First-principles data

| Compound | Space group | System | lab value | Theory | Remark | Calculated min. direct gap [eV] |
|---|---|---|---|---|---|---|
| SnSSe | - | sheet | - | HSE06@PBE | - | 2.141 |
| Cd2Ta2O7 (cadmium tantalum oxide) | Fd-3m, no. 227 | +4.5% biaxial strain in the (110) plane | - | HSE06@PBE | - | 3.685 |
| Ba3TiO5 (barium titanium oxide) | I4/mcm, no. 140 | - | - | r2SCAN | - | 3.139 |
| Y3In2Al2GaN8 | Cm | -2.4% uniaxial strain along [100] | - | PBE0+D3(BJ) | - | 3.322 |
| Rb2ZrF6 (rubidium zirconium fluoride) | P-3m1, no. 164 | - | - | SCAN | - | 7.520 |
| Sr2ZrTiO6 (strontium zirconium titanium oxide) | Fm-3m, no. 225 | - | - | HSE06 | - | 3.867 |
| KNbO2S | P4mm | +4.5% biaxial strain in the (001) plane, other dimensions held | - | HSE06@PBE | - | 3.421 |
| ordered In0.5Ga0.5S | P-6m2, no. 187 | at 1.5 GPa | - | HSE06 | - | 1.975 |
| Sn4S7Se | R3m | - | - | HSE06 | - | 1.738 |
| ordered Sc0.5Al0.5N | P3m1, no. 156 | - | - | GW (G0W0@PBE) | - | 4.399 |
| CaFCl | P63/mmc, no. 194 | +0.75% uniaxial strain along [1-100] | - | HSE06@PBE | - | 7.165 |
| MoS2 | - | sheet, +1% uniaxial strain along a shortest lattice vector | - | r2SCAN | - | 1.716 |
| TiGeO4 | P21/c, no. 14 | - | - | HSEsol | - | 3.026 |
| Cs2RbTaS8 | I-42m | - | - | PBE | - | 1.183 |
| ordered Sn0.5Si0.5O2 | Cmmm, no. 65 | - | - | HSE06 | - | 3.780 |
| cubic SrTiO3 | Pm-3m | +1.5% biaxial strain in the (001) plane | unstrained SrTiO3 (cubic perovskite, Pm-3m): smallest direct gap 3.75 eV (Γ-Γ) | GW (G0W0@PBE) | - | 3.457 |
| YSc2InN4 (yttrium scandium indium nitride) | P4mm, no. 99 | -2.25% biaxial strain in the (001) plane, other dimensions held | - | GW (G0W0@PBE) | - | 1.162 |
| SnSi2 (tin silicide) | C2/m, no. 12 | - | - | PBE0@PBE | - | 1.754 |
| stishovite (SiO2) | P42/mnm | +4.5% shear strain between [001] and [110] | unstrained SiO2 (P42/mnm): optical gap 8.75 eV (single crystal, 290 K, optical absorption threshold) | GW (G0W0@LDA) | - | 8.209 |
| wurtzite BeS | P63mc | at 10 GPa | - | HSE06@PBE | - | 6.287 |
| LaBiAl2O6 (lanthanum bismuth aluminum oxide) | R32, no. 155 | +3.38% shear strain between [1-100] and [0001] | - | WC | doubtful: the cells may differ in a second way, such as a distortion that only some of them made, so their differences needn't come from the stated change | 2.860 |
| BaTeO3 | P21/m | - | smallest direct gap 3.8 eV (powder, diffuse reflectance) | PBE+D3 | - | 2.550 |
| InBN2 | P-62m, no. 189 | - | - | HSE06@PBE | - | 2.494 |
| ordered Sc0.5In0.5N | Cm, no. 8 | -2.4% uniaxial strain along [100] | - | PBEsol | - | 0.954 |